DFT results

- Sr6ZrO8 (strontium zirconium oxide) (space group Fm-3m), +1.5% uniaxial strain along [111]: r2SCAN meta-GGA (remark: without LO-TO splitting) maximum zone-center phonon frequency (no LO-TO splitting) 569 cm⁻¹
- SbNO (space group P32): MS1 mean atomic volume 17.2 Å^3/atom
- Ti2SiGeO8 (space group I-4m2): GGA-PBEsol ε(0) 30.2
- InGa2Ge (indium gallium germanide) (space group P4/mmm): HSE06 hybrid DFT (remark: doubtful) N(E) within ~0.2 eV of E_F 0.417 states/eV per atom, mean magnitude of the group velocity on the Fermi surface 11.49 10⁵ m/s
- pyrochlore Lu2Ti2O7, +1% biaxial strain in the (001) plane, other dimensions held: r2SCAN meta-GGA strain energy E_s 3.509 meV/atom, average in-plane normal stress (+ tensile, − compressive) 4.841 GPa
- Zr3C2N (space group I4/mmm): HSE06 hybrid DFT (remark: without LO-TO splitting) maximum zone-center phonon frequency (no LO-TO splitting) 617 cm⁻¹
- Nb2TeSe3 (space group P3m1): BEEF-vdW mean atomic volume 24.3 Å^3/atom
- CuO (copper oxide) (space group P42/mmc): LDA (VWN) N(E) within ~0.2 eV of E_F 0.563 states/eV per atom, mean magnitude of the group velocity on the Fermi surface 2.938 10⁵ m/s
- intermetallic ZrAuCu4 (space group P6/mmm): r2SCAN meta-GGA mean atomic volume 14.5 Å^3/atom
- TiHfTaGe6 (space group P2), at 4.5 GPa: r2SCAN meta-GGA lattice parameter along the a axis 4.924 Å, cell parameter along the b axis 6.794 Å, unit-cell edge length c 4.935 Å, calculated density 9.767 g/cc, average nearest-neighbor distance 2.651 Å, shortest center-to-vertex distance in the Ta coordination polyhedron 2.671 Å
- NaBHfO4 (space group I-4), on the lattice of NaBTiO4: HISS lowest ω_opt(Γ) (< 0 if imaginary) 111.7 cm⁻¹
- WTiSi2 (tungsten titanium silicide) (space group Imm2): SevenNet-l3i5 (machine-learned potential) modulus of rigidity (Hill average) 69.65 GPa, E_VRH 183.9 GPa, ν_H 0.320, polycrystalline longitudinal sound velocity 5.691 km s⁻¹, aggregate shear-wave velocity V_S 2.926 km s⁻¹, θ_D^el 398.3 K
- Mg2CdHgZn2Te6 (space group P2), -2.4% biaxial strain in the (001) plane: HSE06 hybrid DFT mean atomic volume 28.3 Å^3/atom
- intermetallic InBi (space group P4/nmm): HSE06 hybrid DFT mean atomic volume 30.6 Å^3/atom [measured: volume 29.88 Å³/atom (diffraction)]
- MgInBr2Cl (space group P4/mmm): BEEF-vdW mean atomic volume 29.3 Å^3/atom
- TaMoSe2Te2 (space group P3m1), -1.6% biaxial strain in the (0001) plane: rVV10 mean atomic volume 24.2 Å^3/atom
- AlP (aluminum phosphide) (space group P42/mnm): r2SCAN meta-GGA mean atomic volume 21.4 Å^3/atom
- intermetallic ScZr2Al (space group I-4m2): GGA-PBEsol N(E) within ~0.2 eV of E_F 0.743 states/eV per atom, mean magnitude of the group velocity on the Fermi surface 2.567 10⁵ m/s, modulus of rigidity (Hill average) 50.75 GPa, E_VRH 128.4 GPa, elastic constant C11 138.4 GPa, elastic constant C12 81.47 GPa
- La2GaCoO6 (lanthanum gallium cobalt oxide) (space group R-3): r2SCAN meta-GGA computed band gap 1.51 eV
- AgGa3As2Se2 (space group P-4m2), +2.4% biaxial strain in the (110) plane, other dimensions held: HSE06 hybrid DFT lowest ω_opt(Γ) (< 0 if imaginary) 37.21 cm⁻¹
- HfSeS4 (space group P-1): DD-RSH-CAM computed band gap 1.50 eV
- CsK3Cl4 (cesium potassium chloride) (space group Cmmm), +3% biaxial strain in the (010) plane: HSE06 hybrid DFT (remark: without LO-TO splitting) maximum zone-center phonon frequency (no LO-TO splitting) 153 cm⁻¹
- InSiTe2S (space group C2), at 0.5 GPa: HSE06+D3(BJ) computed band gap 0.91 eV
- Zn3SSeTe (space group Cm): CHGNet 0.3.0 (machine-learned potential) mean atomic volume 24.4 Å^3/atom
- intermetallic FePd (space group I41/amd): GGA-PBEsol computed band gap 0.00 eV
- intermetallic WMoCuAl9 (space group P312): GGA-PBEsol computed band gap 0.00 eV
- Fr2NaGaCl6 (space group Fm-3m): HSE06+BSE E_b^exc of the direct-exciton ground state 0.917 eV, n(589 nm) with excitonic effects 1.902
- Y2W2Se9 (yttrium tungsten selenide) (space group P-1): GGA-PBEsol θ_D^el 193.0 K
- Ga2BiSbO8 (space group Cmmm): MACE-MPA-0 (machine-learned potential) formation energy per atom -1.56 eV atom⁻¹
- HfO2 (space group P42/nmc), at 5 GPa: HSE06 hybrid DFT computed E_g^dir 6.481 eV [measured: HfO2 (monoclinic, P21/c) at ambient pressure: smallest direct gap 5.61 eV (powder, 300 K, diffuse reflectance)]
- Pb3HgSeTe3 (space group Amm2): GGA-PBEsol mean atomic volume 31.8 Å^3/atom
- Al3Te2Se (space group C2/m): r2SCAN meta-GGA N(E) within ~0.4 eV of E_F 0.380 states/eV per atom, max. Γ phonon freq. (computed cell) 291.5 cm⁻¹